DFT results

crystal, space group, case, measured, method, remark, result
h-BN, "P6_3/mmc, #194", "under uniaxial strain of +3.6% in the [1-100] direction, other dimensions fixed", "unstrained BN (hexagonal, P63/mmc): exciton binding energy = 130 meV, refractive index = 1.8", G0W0+BSE, -, binding energy of the lowest direct exciton 0.766 eV; energy of the lowest bright exciton 5.933 eV; refractive index at 589 nm with excitons 2.088
Au2Cs6I3Br, "C2, #5", -, -, HSE06, -, volume 55.6 Å³/atom
CaKSb, "P6_3/mmc, #194", -, -, LDA, -, formation energy -0.89 eV/atom
AlCo2Si, "Fm-3m, #225", under biaxial strain of -0.8% in the (110) plane, -, HSE06, without LO-TO splitting, highest zone-center phonon 385 cm-1
ordered AlAs0.4Sb0.6, "I-4m2, #119", under biaxial strain of +2% in the (001) plane, -, PBEsol, -, volume 27.1 Å³/atom
In3PSb2, "Imm2, #44", -, -, PBEsol, -, shear modulus (Hill average) 23.38 GPa; Young's modulus (Hill average) 60.51 GPa; Poisson's ratio (Hill average) 0.294; Vickers hardness (empirical estimate) 3.530 GPa; longitudinal speed of sound in a polycrystal 3.825 km/s; transverse speed of sound in a polycrystal 2.066 km/s
ordered LaAl1.5Ga0.5, "Pmm2, #25", -, -, r²SCAN, -, resistivity at 300 K 42.5 μΩ cm
Bi6Ga5In, "P3m1, #156", under biaxial strain of -1% in the (0001) plane, -, PET-OMAD-S (machine-learned potential), -, volume 32.3 Å³/atom
SrGa4, I4/mmm, -, -, PET-MAD-S 1.6 (machine-learned potential), without LO-TO splitting, highest zone-center phonon 221 cm-1
IrCsSe2, "P-3m1, #164", -, -, r2SCAN+D3(BJ)-ATM, -, hole mass (harmonic mean over directions) 0.869 m_e
Ga2MgAs2O7, "R32, #155", -, -, HSE06, -, volume 13.8 Å³/atom
Sc4SbTe4, "C2/m, #12", under uniaxial strain of -1% in the [001] direction, -, PBEsol, -, volume 26.4 Å³/atom
Ca8N2P2TeSe, "Amm2, #38", -, -, MACE-MPA-0 (machine-learned potential), -, highest zone-centre vibration of the computed cell 454.6 cm⁻¹
Rh2TaHf, "P-1, #2", -, -, PBEsol, -, bulk modulus 212 GPa
CaO, -, under biaxial strain of -2% in the (110) plane, "unstrained CaO (Fm-3m): volume = 13.92 Å³/atom (298 K, diffraction)", rigid-ion Morse (force field), -, volume 13.3 Å³/atom
P2Se3, "P-3m1, #164", fixed As2Se3 cell, -, r2SCAN-L, doubtful: the gap is so narrow that the bands may be crossed or inverted, calculated band gap 0.14 eV
Na2HOCl, P21/m, -, -, PBEsol, -, highest zone-centre vibration of the computed cell 3624 cm⁻¹
tungstenite (WS2), "P6_3/mmc, #194", sheared by +3.6% between the [0001] and [11-20] axes, -, LDA, -, energy relative to the unstrained cell 1.691 meV/atom; shear stress 0.883 GPa
VGaO4, "Cmcm, #63", -, -, LDA, -, formation energy -2.46 eV/atom
HgAsOSe, "C2, #5", -, -, PBEsol, -, mean electronic relative permittivity 9.976; long-wavelength refractive index (mean over directions) 3.159
AlAuS2, "Pccm, #49", -, -, rev-vdW-DF2, -, electron effective mass 0.38 m_e
BiLiCl6, "P312, #149", -, -, HISS+SOC, -, volume 25.5 Å³/atom
IrAuS2, "R-3m, #166", -, -, LDA, without LO-TO splitting, highest zone-center phonon 473 cm-1
InCl2Br, "C2/m, #12", -, -, LDA, -, highest zone-centre vibration of the computed cell 285.9 cm⁻¹